With r²SCAN, we obtain for AgCuAuI2Br2 (C2) a volume of 30.7 Å³ per atom.

With LDA, we obtain for NbMo2Se4Te2 (P3m1) a calculated band gap of 0.00 eV.

With MS0, we obtain for In4GaN4As (I-4m2) a reflectance at 589 nm of 21.06 %, a refractive index at 589 nm of 2.651, an extinction coefficient at 589 nm of 0.322, a refractive index at 193 nm of 1.690 and an extinction coefficient at 193 nm of 1.875.

With PBEsol, we obtain for RhNi4 (I4/mmm) (under biaxial strain of +1% in the (001) plane) a lattice constant a of 2.559 Å, a lattice constant c of 17.13 Å, a density of 9.998 g/cm³, a mean distance to the nearest neighbour of 2.466 Å, a shortest distance from Ni to its first shell of neighbours of 2.434 Å and a longest distance from Ni to its first shell of neighbours of 2.563 Å.

Calculations on Cd2SnZn2Te5 (Cm) (Cm atomic arrangement with 53% mixed pairs) with WC (remark: doubtful: it includes the strain energy of another functional's geometry) yield an energy relative to the Imm2 order of -3.867 meV/atom.

Calculations on Ba2SnTe3 (C2/c) with HSE06 yield a shortest distance from Sn to its first shell of neighbours of 2.956 Å and a longest distance from Sn to its first shell of neighbours of 3.309 Å.

Calculations on MgTi2B6 (P6/mmm) with GAM yield a density of states within about 0.2 eV of the Fermi level of 0.185 states/eV per atom.

Measurements on unstrained C6I6 (P21/c) find a volume of 25.07 Å³/atom (100 K, diffraction). Calculations on hexaiodobenzene (C6I6) (under biaxial strain of -0.75% in the (001) plane) with rVV10 yield a volume of 24.7 Å³ per atom.